According to PET-OMat-S+D3(BJ) (machine-learned potential), ScPS2Se2 (C2) has a bulk modulus of 32 GPa. At the PBEsol level, GaNbO4 (I-4) (uniaxial [110] strain of +2%, laterally clamped) shows a softest optical mode frequency at q = 0 (negative if unstable) of 79.04 1/cm, a ⟨ε∞⟩ of 2.467, a direction-averaged n(0) of 1.571 and a birefringence Δn (ne − no) of 0.010. According to mBEEF, Ba4O3 (P-43m) (+3.6% biaxial strain in the (111) plane) has an atomic volume of 32.8 Å3/atom. According to PBEsol, Li4NCl (R-3m) (under biaxial strain of +1% in the (0001) plane) has a softest optical mode frequency at q = 0 (negative if unstable) of 135.3 1/cm, an average κL at 300 K of 2.835 W m⁻¹ K⁻¹, a κ_lat ⊥ c at 300 K of 3.043 W m⁻¹ K⁻¹, a κL along the c axis at 300 K of 2.418 W m⁻¹ K⁻¹ and an average lattice thermal conductivity of the isotopically pure crystal at 300 K of 2.864 W m⁻¹ K⁻¹. At the LMBJ level, Cs2CaTe2 (Ibam) shows a me* of 1.93 mₑ. At the PBEsol level, TaRuCo (P63/mmc) (9 GPa) shows an atomic volume of 13.0 Å3/atom. According to WC, PbHg3Te4 (P-43m) (remark: without LO-TO splitting) has a top zone-centre optical mode of 121 1/cm. At the PBEsol level, GeO2 (I41/amd) (remark: without LO-TO splitting) shows a top zone-centre optical mode of 797 1/cm. In the lab, GeO2 (rutile, P42/mnm) shows a highest zone-centre phonon of 870 cm⁻¹ (single crystal, nonpolarized backscattering Raman). According to PET-OMat-S (machine-learned potential), LaRh2P2 (I4/mmm) (remark: without LO-TO splitting) has a top zone-centre optical mode of 332 1/cm. At the DD-RSH-CAM level, scheelite-type ScVO4 shows a calculated smallest direct gap of 5.078 eV. In experiments on ScVO4 (I41/amd), the optical gap is 3.49 eV (77 K, lowest band of the luminescence excitation spectrum). According to optPBE-vdW, SrGe2 (R-3m) (remark: without LO-TO splitting) has a top zone-centre optical mode of 221 1/cm. At the HSE06 level, zinc blende SiGe (+3.6% [001]/[110] shear strain) shows a calculated E_gap of 0.95 eV. Experimentally, Si0.5Ge0.5 (alloy, amorphous) has an optical gap of 1.45 eV (film, hydrogenated a-Si,Ge:H, about 50 at.% Ge, glow discharge, Tauc plot). According to r²SCAN, 2H-AgAlO2 (uniaxially strained by +0.75% along [1-100]) has a strain energy Es of 0.483 meV atom⁻¹ and an axial stress under uniaxial loading (tensile positive) of 2.116 GPa. According to r²SCAN, Hg2Cd4SeTe5 (P3m1) (remark: doubtful: the gap is so narrow that the bands may be crossed or inverted) has a calculated E_gap of 0.02 eV. According to r2SCAN+D3(BJ)-ATM, LiNbO3-type MgTiO3 (R3c) (uniaxially strained by +1% along [11-20]) has a calculated smallest direct gap of 4.038 eV. When unstrained MgTiO3 (R-3) is measured, the band gap is 3.7 eV (298 K). At the HSE06 level, Li2HgI4 (I-42m) (at 0.5 GPa) shows a calculated E_gap of 3.05 eV. According to PBEsol, NiSn2 (Fm-3m) has an atomic volume of 19.9 Å3/atom. At the HSE06 level, Cu3Sn4 (C2/m) shows an atomic volume of 20.0 Å3/atom. According to LAK, KCuAl2Se4 (I-4) (remark: doubtful: it includes the strain energy of another functional's geometry) has an E_form of -0.89 eV/atom. At the vdW-DF-cx level, B2 RhAl (Pm-3m) (+1% uniaxial strain along [110]) shows a softest optical mode frequency at q = 0 (negative if unstable) of 283.1 1/cm. According to mBJ, K4SeTe (P4/mmm) has a me* of 0.44 mₑ. According to PBEsol, CaAl2S4 (I422) has a static k value of 12.3. At the HSEsol level, Al5N2As3 (R3m) (using the Al5N2P3 cell parameters) shows a calculated E_gap of 0.00 eV. At the PET-OMat-S (machine-learned potential) level, BeHg3TeS3 (R3m) shows an E_form of -0.27 eV/atom.